[DFT-PBE] tetragonal monostrontium ruthenate (SrRuO₃) in I4/mcm, No. 140, +3% [001] uniaxial strain: computed band gap = 0.00 eV; vs expt.: unstrained SrRuO3 (phase not stated): band gap = 0 eV (metallic, no gap)
[RPBE] cubic yttrium(III) nitride (YN) in Fm3̄m, No. 225, lattice fixed to that of InN (remark: doubtful: so small a gap may close between the k-points): computed band gap = 0.06 eV; vs expt.: unstrained YN (Fm-3m): band gap = 1.5 eV
[r2SCAN+rVV10] Ru5Rh in P-3m1, -1.2% biaxial strain in the (0001) plane: computed band gap = 0.00 eV
[HSE06@PBE] orthorhombic Cd₃SeTe₂ in Imm2, No. 44: computed band gap = 1.21 eV
[r2SCAN+rVV10] TaSn3Se8, sheet: computed band gap = 0.00 eV
[DFT (LDA)] Zr3Si5C8 in P3m1, +2% uniaxial strain along [0001]: computed band gap = 0.67 eV
[DFT-PBE] trigonal CsTlTiF₆ in P3m1, No. 156: computed band gap = 4.18 eV
[MS2] orthorhombic CuBiSeCl₂ in Cmcm, No. 63, lattice fixed to that of CuBiSCl₂: computed band gap = 1.06 eV; vs expt.: unstrained CuBiSeCl2 (Pnma): band gap = 1.33 eV (powder, 300 K, diffuse reflectance)
[HSE03] monoclinic ZrPtS₄ in P2/m, No. 10, -1.5% [010] uniaxial strain: computed band gap = 1.13 eV
[DFT-PBE] tetragonal Hf₂ZrO₆ in I4/mmm, No. 139: computed band gap = 3.67 eV
[WC] orthorhombic SbNbO₄ in Cmmm, No. 65: computed band gap = 0.34 eV; vs expt.: SbNbO4 (Pna21): band gap = 3.12 eV (powder)
[DFT-PBEsol] La2TiFeO6 in P4/mmm: computed band gap = 0.00 eV
[PBE0] rhombohedral Li₂ZrTeO₆ in R3, No. 146, +1.6% biaxial strain in (0001), no Poisson relaxation: computed band gap = 5.16 eV; vs expt.: unstrained Li2ZrTeO6 (R3): band gap = 4.06 eV
[DFT (LDA)] orthorhombic SbB₃N₄ in Imm2, No. 44, 3 GPa: computed band gap = 0.00 eV
[DFT-r2SCAN] orthorhombic RuCo₂Si₆ in Immm, No. 71: computed band gap = 0.00 eV
[GFN1-xTB (tight binding)] trigonal WMo₃S₄Se₄ in P3m1, No. 156, +5.4% shear, axes [112̄0] and [11̄00] (remark: doubtful: the gap is so narrow that the bands may be crossed or inverted): computed band gap = 0.08 eV